Computed values

When MgCdTe2 [P-4m2] is calculated with DFT-PBEsol, the volume is 33.6 Å³/atom. When Ti$_2$YN [P6$_3$/mmc] is calculated with PET-OMat-S (machine-learned potential), the volume is 16.7 Å³/atom. When Pb$_2$SnS$_3$ [I4/mmm] is calculated with DFT (r2SCAN), the volume is 26.0 Å³/atom. When Pd (at 20 GPa) is calculated with DFT (r2SCAN), the volume is 13.7 Å³/atom. When Pd (Fm-3m) at ambient pressure is measured, the volume is 14.75 Å³/atom (diffraction). When antifluorite Na2Se [Fm-3m] (+2% biaxial strain in the (001) plane) is calculated with SevenNet-0 (machine-learned potential), the volume is 28.0 Å³/atom. As measured, unstrained Na2Se (Fm-3m) has a volume of 26.31 Å³/atom (diffraction). We ran DFT (LDA) on fluorite-type BaF$_2$ and found that its volume is 18.5 Å³/atom. As measured, it has a volume of 19.86 Å³/atom (diffraction). We ran DFT-PBEsol on Ca2ZnAs2 [I4/mmm] and found that its volume is 27.2 Å³/atom. When CO$_2$-V is calculated with RPBE, the volume is 8.0 Å³/atom. As measured, CO2 (Pa-3) has a volume of 14.82 Å³/atom (150 K, diffraction). We ran WC on hcp Zn and found that its volume is 14.5 Å³/atom. Measurements on it find a volume of 15.21 Å³/atom (diffraction). We ran PET-OMAD-S (machine-learned potential) on ordered Sn$_{0.25}$Si$_{0.75}$ [P3m1] and found that its volume is 23.3 Å³/atom. We ran PET-OMAD-S (machine-learned potential) on NaHg$_2$ [P6/mmm] and found that its volume is 23.3 Å³/atom. Experiment gives it a volume of 23.58 Å³/atom (diffraction). We ran DFT-PBEsol on MgZnSSe [P3m1] (-0.5% biaxial strain in the (0001) plane) and found that its volume is 22.3 Å³/atom.